First-principles data

Compound  Symmetry  System  experimental value  Method  Calculated smallest valence-to-conduction band gap at the same k-point [eV]
Na2ThAg2Se4  C2/m  (001) surface, 13.9 Å film  -  HSE06  2.154
SrCoRuGe₂ (strontium cobalt ruthenium germanide)  I-4m2  (100) facet, film 8.2 angstroms in thickness  -  r2SCAN+rVV10  0.223
CsRbBr2F2  I4mm  (100) surface, 6.2 Å film  -  HSEsol+SOC  2.334
Al2O3  P21/c  (001) surface, 10.1 Å film  bulk Al2O3 (α, R-3c): band gap = 8.8 eV (300 K)  TASK  5.040
zinc-blende cadmium selenide (110)  -  film 4.3 angstroms in thickness  bulk CdSe (sphalerite, F-43m): band gap = 1.7 eV (300 K, direct)  LDA  1.912
CaBi₂O₄ (calcium bismuth oxide)  R-3m  -  -  LDA  2.538
In₅PAs₂Sb₂ (100)  Imm2  film 8.8 angstroms in thickness  -  HSE06  1.468
Hg₂ZnO₃ (mercury zinc oxide)  Cmc2₁  (100) facet, film 5.3 angstroms in thickness  -  HISS  3.880
zinc metasilicate (010)  Pnc2  film 10.8 angstroms in thickness  -  r2SCAN+D3(BJ)-ATM  3.512
ScWN₃ (scandium tungsten nitride)  P2₁/m  (010) facet, film 6.9 angstroms in thickness  -  optB88-vdW  1.344
beta-indium monoselenide  -  2D sheet, number of layers: 2  bulk InSe (P63/mmc): band gap = 1.34 eV (single crystal, 17 K, optical absorption edge)  HSE06@PBE  1.763
In₃SbS₆ (010)  P2₁/m  film 3.8 angstroms in thickness  -  PBEsol  1.831